Computed values

Calculations on WSi₂C₃ (space group Imm2) (+1.5% uniaxial strain along [001]) with r2SCAN yield a lowest zone-centre optic mode frequency (negative when imaginary) of 181.7 cm⁻¹. With r2SCAN, we obtain for intermetallic IrRh₂Zn (space group I4/mmm) an atomic volume of 14 Å³/atom. With LDA, we obtain for the cobalt bismuth oxide CoBi₂O₆ (space group P3̄1m) a net magnetic moment μ of 0.3 μB per atom. Calculations on Co3InN (space group Pm-3m) with r2SCAN+rVV10 yield a net magnetic moment μ of 0.6 μB per atom. With r2SCAN, we obtain for the beryllium cadmium zinc selenide BeCd₂Zn₂Se₅ (space group Imm2) a static dielectric constant of 10. With HSEsol, we obtain for intermetallic Y₃Zn₂Ga (space group P4/mmm) a calculated band gap Eg of 0.0 eV. With HSE06, we obtain for intermetallic Pt₂Al₃ (space group I4/mmm) a calculated band gap Eg of 0.0 eV. With GW (G0W0@r2SCAN), we obtain for ordered ZnS₀.₈Te₀.₂ (space group R3m) a calculated band gap Eg of 1.4 eV. Calculations on Na2PbS2 (space group P-3m1) with r2SCAN yield an atomic volume of 24 Å³/atom. With PBEsol, we obtain for CsAu2PSe4 (space group I222) (at 1.5 GPa) a calculated band gap Eg of 0.7 eV. Calculations on InLuC₃N₆ (space group R3c) with PBEsol yield a mean clamped-ion dielectric constant of 4.026, a mean long-wavelength refractive index of 2.007 and a birefringence (ne − no) of 0.589. Measurements on unstrained Gd2O3 (Ia-3) find a volume of 15.70 Å³/atom (diffraction). Calculations on hexagonal Gd2O3 (space group P-3m1) (-2.4% biaxial strain in the (10-10) plane) with PET-OMat-S (machine-learned potential) yield an atomic volume of 14 Å³/atom. With r2SCAN, we obtain for intermetallic TiCo₂Sn (space group Fm3̄m) (on the lattice of HfCo2Sn) a lowest zone-centre optic mode frequency (negative when imaginary) of 180.1 cm⁻¹. With mBEEF, we obtain for Rb2In4IClBr4 (space group Cmmm) a hole effective mass (harmonic mean over directions) of 0.673 m₀. With WC, we obtain for GeSi₂ (space group P3̄m1) (+3% biaxial strain in the (0001) plane) an atomic volume of 22 Å³/atom. Calculations on intermetallic RuNiGaAl (space group Pmmm) with PET-OMat-S (machine-learned potential) yield a bulk modulus of 178 GPa. Calculations on Ag2AlInO4 (space group C2/m) with HSE06 (remark: doubtful: it includes the strain energy of another functional's geometry) yield a mixing enthalpy with respect to R3̄m AgAlO₂ and R3̄m AgInO₂ of 58.71 meV/atom. Calculations on CaZr2SeO8 (space group Cmmm) with PBEsol yield a vt (polycrystal) of 4.174 km s⁻¹ and an elastic Debye temperature θD of 605.3 K. Calculations on Al₃GaAs₃Sb (space group Cm) with PET-OMat-S (machine-learned potential) yield an E_f of -0.4 eV/atom. With PBEsol, we obtain for the copper silicide Cu₂Si (space group Immm) an atomic volume of 12 Å³/atom. With PBEsol, we obtain for the lead tin mercury telluride PbSn₂HgTe₄ (space group P2/m) an elastic Debye temperature θD of 145.4 K. Calculations on In₂ZnS₂Se₂ (space group C2) with SevenNet-0 (machine-learned potential) (remark: without LO-TO splitting) yield a top zone-centre optical mode of 268 cm⁻¹. Calculations on Pb₂TeCl₂ (space group P3̄m1) with WC yield a single-crystal elastic constant C13 of 34.38 GPa, a single-crystal elastic constant C33 of 34.04 GPa, a single-crystal elastic constant C44 of 25.93 GPa, a Hill-averaged Poisson ratio of 0.344, a longitudinal sound velocity vl (polycrystalline) of 2.825 km s⁻¹ and a vt (polycrystal) of 1.377 km s⁻¹. Calculations on Cu₂ScLuO₂Te₂ (space group P4mm) with LDA yield a calculated band gap Eg of 0.4 eV. Calculations on SnPbSSe (space group Cm) with vdW-DF3-opt1 yield an E_f of -0.5 eV/atom. In the lab, CdI2 (P63mc) shows a smallest direct gap of 3.8 eV (at an unstated temperature, by optical reflectivity, on a single crystal). Calculations on 6H-CdI2 (space group P3m1) with DD-r2SCANH yield a calculated direct band gap of 4.160 eV. With revTPSS, we obtain for Sc2CoRu2Ir (space group C2/m) a density of states within about 0.4 eV of the Fermi energy of 0.933 states/eV per atom, a spin polarisation in the vicinity of the Fermi level of -13.78 % and a maximum site-projected spin moment of 0.971 Bohr magnetons. With r2SCAN, we obtain for Ga₄InP₂As₃ (space group I4̄m2) an elastic Debye temperature θD of 355.9 K. With PBEsol, we obtain for AsPO₄ (space group Cmcm) (remark: doubtful) a hole effective mass (harmonic mean over directions) of 0.723 m₀. With PBEsol, we obtain for Cd2ZnO3 (space group Cc) (at 5 GPa) a lowest zone-centre optic mode frequency (negative when imaginary) of 40.02 cm⁻¹. With r2SCAN, we obtain for AlGa₃P₂As₂ (space group R3m) (+2% biaxial strain in the (11-20) plane) a lattice parameter a of 3.984 Å, a c-axis length of 39.31 Å, a crystal density of 4.191 g/cc, a mean nearest-neighbor separation of 2.416 Å, a distance from aluminum to the closest atom in its first coordination shell of 2.404 Å and a largest Al–ligand distance in the first coordination shell of 2.458 Å. With MACE-MPA-0 (machine-learned potential), we obtain for GeSi₈C (space group R3m) a lowest zone-centre optic mode frequency (negative when imaginary) of 67.24 cm⁻¹.